Calculated properties

PET-OMAD-S (machine-learned potential) gives In₂Al₅P₇ (R3m, no. 160) a heat of formation of -0.44 eV atom⁻¹.
PBEsol predicts that LaCdSbS (R-3m) (on the lattice of LaZnSbS) has a hole effective mass mh* harmonically averaged over directions of 0.404 m₀.
HSE06 gives AlGa₄PAs₄ (R3m, no. 160) a calculated Eg (direct) of 1.738 eV.
r²SCAN predicts that rocksaline MgMoN₂ (+1.5% shear, axes [112̄0] and [0001]) has a median optical transition energy of 4.874 eV, a total energy per atom referenced to zero strain of 1.263 meV per atom and a shearing stress of 2.749 GPa.
HSE06 predicts that layered perovskite Sr₂VO₄ ((001)-plane biaxial strain: -1.5%) has a magnetic moment per atom of 0.14 μB/atom.
PET-OMat-S (machine-learned potential) gives NaAuO₂ (Cmcm, no. 63) (uniaxially strained by +2% along [010]) a V/N of 16.1 Å³ per atom.
HSE06 gives ScYAsSb (R3m, no. 160) (remark: without LO-TO splitting) a highest-frequency Γ mode without LO–TO splitting of 248 1/cm.
r²SCAN predicts that AgC₅N₆H₃ (P2₁/c, no. 14) (+2.4% [001] uniaxial strain, lateral dimensions fixed) (remark: without LO-TO splitting) has a highest-frequency Γ mode without LO–TO splitting of 3191 1/cm.
PBEsol predicts that GaAl6NAs6 (Cm) (remark: doubtful: the gap is so narrow that the bands may be inverted) has a hole effective mass mh* harmonically averaged over directions of 0.360 m₀.
PBEsol predicts that Sr3In3Ge2NbO14 (P321) has a calculated VBM–CBM gap of 2.69 eV.
BEEF-vdW gives IrAg₂CuAl₄ (P3m1, no. 156) ((0001)-plane biaxial strain: +0.5%) a V/N of 16.4 Å³ per atom.
TASK predicts that Cs₂KRbMg₂Cd₂Sb₄ (Fmm2, no. 42) (uniaxially strained by -1.2% along [100]) has a hole effective mass mh* harmonically averaged over directions of 0.463 m₀.
GFN1-xTB (tight binding) gives TiMoS₃Se (R3m, no. 160) (remark: doubtful: it relaxed to a cell whose proportions differ from the given one's by over 8%) a min. optical phonon freq. at Γ (imag. as negative) of 13.18 1/cm.
PBEsol gives LaPt₃ (Pm3̄m, no. 221) a mass per unit volume of 16.62 g cm⁻³, a mean distance to the closest neighbouring atom of 2.946 Å, a lattice parameter a of 4.167 Å and a mean La-site bond distance (CN = 12) of 2.946 Å. In the lab, LaPt3 (Pm-3m) shows a = 4.074 Å (diffraction).
r²SCAN gives Heusler TiFe₂Ga (remark: doubtful) a magnetic moment per atom of 0.90 μB/atom.
PBEsol gives W₆CoMn₂Ni₃ (P4mm, no. 99) (remark: doubtful) a magnetic moment per atom of 0.27 μB/atom.